Computed values

| formula | space group | functional | remark | result | observed |
|---|---|---|---|---|---|
| Zr₂Li₂O₃ | R3̄m | DFT-r2SCAN | - | density 5.69 g/cm³; energy above competing phases 278 meV/atom; cohesive energy 5.56 eV/atom; states at Fermi level 0.21 per eV per atom | - |
| V₂CsSb₂ | C2/m | DFT-r2SCAN | - | density 4.33 g/cm³; energy above competing phases 91 meV/atom; cohesive energy 3.35 eV/atom; states at Fermi level 0.30 per eV per atom | - |
| natroxalate (sodium ethanedioate) | - | G₀W₀@r2SCAN | - | calculated excess of the least direct gap over the band gap by G0W0, before the exciton 0.00 eV | - |
| neodymium pyrosilicate | P4₁2₁2 | DFT-HSE06 | 4f levels left out | calculated band gap 6.23 eV | - |
| In₃BiTe₄ | I4/mmm | r2SCAN+rVV10 | - | net magnetic moment 0.00 μB/atom | - |
| Bi₄Sn₂AlTi₉Cs | P6̄m2 | r2SCAN+rVV10 | - | shear modulus 20 GPa; Young's modulus 51 GPa | - |
| manganous oxide | P6₃/mmc | DFT-r2SCAN | - | net magnetic moment 0.00 μB/atom | - |
| Pd₄Mg | P2₁3 | DFT-r2SCAN | - | shear modulus 40 GPa; Young's modulus 110 GPa | - |
| PtNiLa₃KTe₃ | R3̄m | r2SCAN+D4 | - | volume 31.1 Å³/atom | - |
| Ga₃Tl₂Li₃K₄F₁₈ | P3̄m1 | DFT-r2SCAN | - | formation energy -2.94 eV/atom | - |
| cubic perovskite strontium metasilicate | - | DFT-r2SCAN | - | volume 9.8 Å³/atom | SrSiO3 (C2/c): volume 14.92 Å³/atom (293 K, diffraction) |
| SnLaAsO | P3̄m1 | r2SCAN+rVV10 | - | net magnetic moment 0.00 μB/atom | - |